Computed values

revTPSS predicts that orthorhombic Sn in Cmcm, #63 has a cell volume per atom of 38 Å^3/atom. Experimentally, Sn (I41/amd) has a volume of 27.06 Å³/atom (298 K, diffraction).
SevenNet-0 (machine-learned potential) predicts that VFeO3 in R3 has a cell volume per atom of 11 Å^3/atom.